DFT results

- Mo3Pd2N (P4132, #213), (001) facet, thickness t = 10.2 Å: PBEsol density of states within about 0.2 eV of the Fermi energy 0.683 states/eV per atom
- HfRuSb (F-43m, #216), (110) facet, thickness t = 17.7 Å: PET-OMat-S (machine-learned potential) specific surface energy 1.3 J/m2
- MgPtNiAl (F-43m), (110) surface, 8.5 Å film: PBEsol specific surface energy 1.4 J/m2
- SrSn5 (Immm, #71), (010) facet, thickness t = 6.9 Å: PBEsol specific surface energy 0.7 J/m2
- CsAgBr2Cl (I4/mmm, #139), Se substituting for Cl (Se(Cl)), 1 in every 6 substituted: r2SCAN net spin magnetic moment per cell 0.905 μ_B
- CsCl-type ScIr: PET-OMAD-S (machine-learned potential) volume per atom 16 Å^3/atom; vs lab value: volume = 16.48 Å³/atom (diffraction)
- Rb2TiF5 (Immm, #71), (010) facet, thickness t = 6.3 Å: PBEsol calculated energy gap 0.0 eV
- TaRh3 (P63/mmc, #194), (0001) facet, thickness t = 11.0 Å: r2SCAN+SOC density of states within about 0.2 eV of the Fermi energy 1.128 states/eV per atom
- KLaZr2O6 (I-42m, #121): r2SCAN volume per atom 14 Å^3/atom
- La2AgAl7 (P4mm, #99): r2SCAN density of states within about 0.4 eV of the Fermi energy 0.348 states/eV per atom
- MoGeO4 (I41md), (110) surface, 4.5 Å film: HSE06 magnetization M 0.0 μB per atom
- LiCuAg2ZrSe4 (P-42m, #111): TM formation energy -0.6 eV per atom
- Al6As5Se (C2/m, #12): HSE06 volume per atom 18 Å^3/atom
- BaSrSi (Pnma, #62), (100) facet, thickness t = 16.8 Å: PBEsol specific surface energy 0.6 J/m2
- SrAl4O7 (strontium dialuminate) (C2/c, #15), Zr substituting for Al (Zr(Al)) (site 1 of 2), 1 in every 8 substituted: LDA calculated largest eigenvalue gap in the neighborhood of the Fermi level 3.824 eV, calculated HOMO-LUMO gap 0.000 eV; vs lab value: SrAl4O7 (C2/c): optical gap = 5.11 eV (powder, doped with 15% Dy3+, combustion synthesis, UV absorption)
- TaPtZn2 (P4mm, #99), (110) facet, thickness t = 4.0 Å: HSE03+SOC (remark: doubtful) density of states within about 0.2 eV of the Fermi energy 0.559 states/eV per atom
- La3MnGaSe7 (P63, #173), P substituting for Se (P(Se)) (site 2 of 3), 1 in every 28 substituted: HSE06 (remark: not the ground state; doubtful: it includes the strain energy of another functional's geometry) substitution energy 2.7 eV
- Hf6Zr2N (Fm-3m, #225), (111) facet, thickness t = 5.1 Å: optB88-vdW vacuum work function 4.6 eV
- V3Co2Ga2 (R-3m, #166), Mo substituting for vanadium (Mo(V)) (next to 4 Co, 6 Ga and 4 V), 1 in every 12 substituted: r2SCAN (remark: doubtful) lattice parameter a 4.149 Å, length of lattice vector c 17.90 Å, mean distance between the dopant and its 14 nearest neighbours 2.745 Å, relative change in volume per atom 1.414 %
- Mg3MoN4 (C2/m), (110) surface, 11.2 Å film: r2SCAN+D3(BJ) electron affinity 2.5 eV
- NbS (P-3m1), In substituting for Nb, 1 in 18: r2SCAN+D3(BJ)-ATM+SOC density of states within about 0.4 eV of the Fermi energy 0.557 states/eV per atom
- Mg2InSbN4 (Pmn21), Bi substituting for Sb, 1 in 4: r2SCAN substitution energy 2.0 eV
- SrRh2As2 (P21/c): r2SCAN+SOC (remark: doubtful: it includes the strain energy of another functional's geometry) formation energy -0.9 eV per atom
- LaYGeSe (R3m, #160), (11-20) facet, thickness t = 4.2 Å: HSE12s (remark: doubtful: it includes the strain energy of another functional's geometry) specific surface energy 1.0 J/m2